First-principles data

GW (G0W0@PBE) run on K2TaNbO6 [P4/mmm] finished: computed bandgap = 2.6 eV [lab value: KTa0.5Nb0.5O3 (alloy): band gap 3.6 eV]
HSE06 run on In2GaAlN4 [P21, #4], strained +3% in shear between [100] and [010] finished: computed Eg^dir = 1.906 eV
MACE-MPA-0 (machine-learned potential) run on wurtzite gallium arsenide, +2.4% strain applied along the [0001] axis (remark: without LO-TO splitting) finished: top zone-centre optical mode = 242 1/cm [lab value: GaAs (P63mc): highest zone-centre phonon 267 cm⁻¹ (nanostructure, Raman scattering at room temperature)]
SevenNet-0 (machine-learned potential) run on MoFeNi2P2 [Amm2, #38] finished: ΔEf = -0.6 eV per atom
r²SCAN run on PtSSe [P-3m1], P-3m1 order with 25% unlike pairs finished: computed bandgap = 0.0 eV
GFN1-xTB (tight binding) run on GeSi7C8 [P3m1] finished: computed Eg^dir = 3.217 eV
r²SCAN run on Hf2ZrO6 [P-3m1, #164], 15 GPa finished: conduction-band effective mass = 1.00 m_0
PBEsol run on Na3BiO4 [Cmmm, #65], (001) plane strained biaxially by -2.4% finished: average volume per atom = 13 Å^3/atom [lab value: unstrained Na3BiO4 (P2/c): volume 13.08 Å³/atom (diffraction)]
GLLB-SC run on Na2YAuCl6 [Fm-3m], at 4 GPa finished: conduction-band effective mass = 0.49 m_0
PBE run on TaHf2C3 [Immm, #71] finished: ΔEf = -0.9 eV per atom
SevenNet-l3i5 (machine-learned potential) run on Cu2SiO3 [Cmc21, #36] finished: average volume per atom = 13 Å^3/atom
PBE run on AgLiNb2O6 [R3] finished: average volume per atom = 12 Å^3/atom
optB88-vdW run on Sc2Te2ClI [P3m1] finished: average volume per atom = 31 Å^3/atom
PBEsol run on Y2InGaO6 [P-6m2] finished: harmonic mean of the directional hole effective masses = 1.150 m_0
r2SCAN+rVV10 run on Sb4OSe4Te [Cm, #8] (remark: doubtful: it includes the strain energy of another functional's geometry) finished: ΔEf = -0.3 eV per atom
PBE run on Pu2C3-type lanthanum sesquicarbide, -1% strain applied along the [111] axis (remark: doubtful: the cells may differ in a second way, such as a distortion that only some of them made, so their differences needn't come from the stated change) finished: unit-cell parameter a = 8.822 Å, mass density = 6.072 g/cc, average nearest-neighbour interatomic distance = 1.872 Å, average transverse strain = 0.583 % [lab value: unstrained La2C3 (I-43d): a = 8.803 Å (powder, prepared from LaC1.52 feed, XRD Rietveld refinement), density 6.08 g/cm³]
PBEsol run on tin [Pm-3m, #221] finished: K0 = 55 GPa [lab value: Sn (I41/amd): bulk modulus 55 GPa (298 K)]
GW (G0W0@PBEsol) run on ordered Ga0.5Al0.5N [P3m1, #156], (0001) plane strained biaxially by -1% finished: computed bandgap = 4.4 eV
AM05 run on Mn2Se3 [R-3, #148] finished: DOS near EF (about ±0.2 eV) = 0.644 states/eV per atom, maximum local spin moment = 2.612 μ_B
PBE run on Li4MoRu3P4 [Amm2, #38] finished: mass density = 4.886 g/cc, average nearest-neighbour interatomic distance = 2.436 Å, unit-cell parameter a = 3.934 Å, lattice constant b = 7.862 Å, c-axis lattice parameter = 12.11 Å, mean bond length between the Ru site and its 4 nearest neighbours = 2.373 Å
PW91 run on NbW3Si8 [Immm, #71] (remark: doubtful: the average over energy may be far from the value at the Fermi level itself, and can even change the other way) finished: DOS near EF (about ±0.4 eV) = 0.234 states/eV per atom
LDA run on PdFe2 [P-3m1, #164] finished: DOS near EF (about ±0.2 eV) = 1.241 states/eV per atom, ⟨vF⟩ = 2.437 10⁵ m/s, spin polarization P close to the Fermi level = -75.11 %, maximum local spin moment = 2.801 μ_B
LDA run on PbSrZr2O6 [Amm2] finished: ΔEf = -3.2 eV per atom
LDA run on hcp silver [P63/mmc, #194], (0001) plane strained biaxially by -0.75% finished: DOS near EF (about ±0.2 eV) = 0.291 states/eV per atom, ⟨vF⟩ = 13.24 10⁵ m/s
PET-OMat-S (machine-learned potential) run on YPt2Si2 [P4/nmm, #129] finished: ΔEf = -1.1 eV per atom
PET-OMat-S (machine-learned potential) run on ordered Sn0.2Si0.8C [R3m, #160] finished: ΔEf = 0.1 eV per atom
MACE-MPA-0 (machine-learned potential) run on CdSc2PbO6 [P-6m2, #187] (remark: without LO-TO splitting) finished: top zone-centre optical mode = 580 1/cm
PBE run on Heusler Ni2FeSi [Fm-3m, #225] finished: average volume per atom = 11 Å^3/atom
LAK run on Sn2ScTaO6 [Fm-3m] finished: average volume per atom = 14 Å^3/atom
PBE+rVV10L run on Hf4AgZnAl6 [C2/m], +4.5% shear strain between [010] and [100] finished: DOS near EF (about ±0.4 eV) = 0.562 states/eV per atom
MACE-MPA-0 (machine-learned potential) run on tetragonal yttrium oxychloride [P4/nmm, #129] (remark: without LO-TO splitting) finished: top zone-centre optical mode = 485 1/cm
PBE run on Ru5Mo [P-3m1, #164], keeping the Ru5Co lattice finished: average nearest-neighbour interatomic distance = 2.612 Å, mean bond length between the Mo site and its 12 nearest neighbours = 2.683 Å